| crystal | symmetry | functional | volume [Å³/atom] | experiment |
|---|---|---|---|---|
| Y3Sc3MoSb2 | P-62m | r2SCAN meta-GGA | 25.3 | - |
| ScMn2B4 | Immm | r2SCAN meta-GGA | 9.2 | - |
| GdNb2O6 | P-1 | r2SCAN+rVV10 | 13.6 | - |
| Zr11Rh4B25 | P-3m1 | r2SCAN meta-GGA | 10.4 | - |
| LiCuO2 | P2_1/m | r2SCAN+U+rVV10 | 9.2 | - |
| Mg2Zr5N8 | F222 | r2SCAN meta-GGA | 12.5 | - |
| ThTa2 | P6_3/mmc | r2SCAN meta-GGA | 22.7 | - |
| LiCaPO4 | I-4 | r2SCAN meta-GGA | 11.4 | LiCaPO4 (P31c): volume 11.63 Å³/atom (diffraction) |
| CrB | Pnma | r2SCAN meta-GGA | 8.4 | CrB (Cmcm): volume 8.50 Å³/atom (diffraction) |
| Hf3Pd2CuInSn2 | P3m1 | r2SCAN meta-GGA | 20.6 | - |
| Ga4Ge3O12 | P2/m | HSE06 hybrid DFT | 10.3 | - |
| K8Tl3MgNbO3F12 | I4mm | r2SCAN meta-GGA | 17.9 | - |
| KLi2VTe4 | I-42m | r2SCAN+rVV10 | 31.9 | - |
| KSr5Cr8P8 | Amm2 | r2SCAN+rVV10 | 22.0 | - |
| Al5GeP4 | I-4m2 | DFT (PBEsol) | 21.1 | - |
| Ba5Sr3Ca8Si8 | Pm | r2SCAN+rVV10 | 31.7 | - |
| Be4ThN4 | I4_1/amd | r2SCAN meta-GGA | 9.6 | - |
| As4S5 | P2_1/m | r2SCAN+rVV10 | 25.2 | volume 25.16 Å³/atom (diffraction) |
| Sc12Co6Sb | Im-3 | r2SCAN meta-GGA | 19.1 | - |
| FeCo3Ga4 | P4/mmm | r2SCAN meta-GGA | 11.9 | - |
| Cu3ZnInSnO6 | P2_1 | HSE06 hybrid DFT | 16.1 | - |
| Ba3HgMn4(SO4)8 | P1 | r2SCAN+U | 14.0 | - |
| TiTaC | P-1 | r2SCAN meta-GGA | 13.5 | - |
| Li8Ge2TeSe7 | P2_1/m | r2SCAN+rVV10 | 22.1 | - |
| Ta2O5 | C2/c | HSE06 hybrid DFT | 13.8 | Ta2O5 (Pmmm): volume 12.73 Å³/atom (diffraction) |
| CaEr2S4 | Pnma | r2SCAN meta-GGA | 23.1 | - |
| calcium bromapatite (Ca5(PO4)3Br) | - | HSE06 hybrid DFT | 13.4 | - |
| LaAuSe | P6_3/mmc | r2SCAN+rVV10 | 24.5 | - |
| Mg22SnTe24 | Pmm2 | r2SCAN meta-GGA | 34.2 | - |
| Ti2Os4AlSb | P4/mmm | r2SCAN meta-GGA | 14.8 | - |
| Y2MnSi4 | Amm2 | r2SCAN meta-GGA | 18.6 | - |
| Zr5N6 | R-3m | r2SCAN meta-GGA | 13.4 | - |